DFT results

formula, symmetry, case, theory, remark, theoretical energy band gap [eV], lab value
bismuth tungsten oxide Bi2WO6, C2/m, under uniaxial strain of -4.5% in the [010] direction, GW (G0W0@r²SCAN), -, 3.21, -
tantalum antimonide Ta5Sb, P2/m, -, WC, -, 0.00, -
Pb2In2S3Po2, P-3m1, +2.4% biaxial strain in the (0001) plane, hybrid DFT (HSE06), -, 0.42, -
B2 AlRu, Pm-3m, sheared by +4.5% between the [001] and [110] axes, OFR2, -, 0.00, "unstrained AlRu (Pm-3m): band gap = 0 eV (metallic, no gap)"
rubidium chloride RbCl3, R-3m, at the lattice parameters of KCl3, evGW@r²SCAN, -, 6.98, -
Sb3Te8V, R-3m, -, vdW-DF2, -, 0.00, -
F4GeNi, C2/c, -, hybrid DFT (HSE06), -, 4.61, -
intermetallic Ta3NbRu2, Pm, -, hybrid DFT (HSE06), -, 0.00, -
wurtzite TeZn, -, -, LDA (VWN), -, 0.95, "TeZn (P63mc): band gap = 2.3 eV (nanostructure, micro-photoluminescence of single nanowires at room temperature)"
lead hafnium sulfide PbHfS3, R-3, sheared by +2.25% between the [11-20] and [0001] axes, hybrid DFT (HSE06), -, 1.83, -
CaAl2S4, I422, -1.6% uniaxial strain along [100], HSEsol, -, 4.40, "CaAl2S4 (Fddd): optical gap = 4.83 eV (at 13 K, by optical absorption, on a single crystal)"
strontium ruthenium aluminum oxide Sr2RuAlO6, Fm-3m, ε_biax = +2% in the (001) plane, hybrid DFT (HSE06), not the ground state, 1.79, -
intermetallic TaRh5, Cmmm, -, r²SCAN+D3(BJ)-ATM, -, 0.00, -
strontium copper oxide Sr2Cu2O5, Pbam, under uniaxial strain of -1.2% in the [100] direction, PBEsol+DMFT, -, 0.00, -
intermetallic Hg3Ag, Pmm2, at the lattice parameters of Au3Ag, hybrid DFT (HSE06), -, 0.00, -
C2H9N5S7, P-1, -, rev-vdW-DF2, -, 0.57, -
PdRu6Sn4, P3m1, at 3 GPa, AM05+SOC, -, 0.00, -
AsBiSb2Sc4, P2/m, under 1 GPa pressure, hybrid DFT (HSE06), -, 0.00, -
La2NaSSe3Tl, P1, -, TPSSh, -, 2.08, -
face-centered cubic Ir, -, ε_biax = +1.5% in the (110) plane, rMS-RPBEl, -, 0.00, "unstrained Ir (Fm-3m): band gap = 0 eV (a metal, no gap)"
lithium titanium fluoride Li2TiF6, P4_2/mnm, ε_biax = +1.6% in the (100) plane, GW (G0W0@r²SCAN), -, 8.78, -
CuLaOS, P4/nmm, -, DFT-LDA, -, 1.54, band gap = 3.1 eV (298 K)
Pb4CdTe5, I4/mmm, +2% biaxial strain in the (001) plane, DFT (PBEsol), -, 0.17, -
C3Cu2S3, P-1, under 6 GPa pressure, SOGGA, -, 0.00, -
potassium yttrium indium iodide KYIn2I6, R3, -, hybrid DFT (HSE06), -, 3.35, -
intermetallic CrFeIr2, Pmmm, "biaxially strained by +3% in the (001) plane, cell otherwise fixed", DFT-LDA, -, 0.00, -
cobalt boride Co2B, I4/mcm, FM spin arrangement, AM05, -, 0.00, "Co2B (I4/mcm): band gap = 0 eV (a metal, no gap)"
platinum vanadium sulfide Pt2VS6, C2/m, -, PBEsol+DMFT, -, 0.00, -
C4H10NO5Re, Pca2_1, under 1.5 GPa pressure, HSE06+D3, -, 5.20, -
PtSSe3Sn, Cm, -, rev-vdW-DF2, -, 0.46, -
SrCaMg2Zn2Ge4, C222, +1% uniaxial strain along [001], DFT (PBEsol), -, 0.00, -
copper nitride CuN3, I4_1/amd, under 4 GPa pressure, DSH, -, 2.43, CuN3 (I41/a) at ambient pressure: band gap = 4.17 eV